Formula & Space group & Case & Functional & Remark & Result & experiment \\
\hline
GaAlNAs & Pmn21 & on the lattice of GaAlNP & PBEsol+D4 & - & N(E) within ~0.2 eV of EF 0.088 states/eV per atom & - \\
InSb3P2As2 & Cm & on the lattice of InGa3P2As2 & hybrid DFT (HSE06) & - & N(E) within ~0.2 eV of EF 0.231 states/eV per atom & - \\
BaYAgS2Se & Cmcm & - & r2SCAN+rVV10+SOC & - & average volume per atom 25.2 Å^3/atom & - \\
SrO₃ & Aea2 & - & DFT (r2SCAN) & without LO-TO splitting & ω_max(Γ) 908 cm^-1 & - \\
CsKGa2S4 & I422 & - & DFT (r2SCAN) & - & static dielectric constant 10.4 & - \\
In₃P₂Sb & Cm & - & DFT-PBEsol & - & bulk elastic modulus 56 GPa & - \\
Ti2InC & P63/mmc & -2.25% uniaxial strain along [0001] & r2SCAN-L & - & N(E) within ~0.2 eV of EF 0.317 states/eV per atom; E_strain 6.332 meV/atom; tension-positive uniaxial stress -5.636 GPa & - \\
Sb₂Te₂Se & P2₁/m & - & r2SCAN0 & - & calculated minimum direct band gap 1.317 eV & Sb2Te2Se (alloy, R-3m): band gap 0.42 eV (98 K, FTIR) \\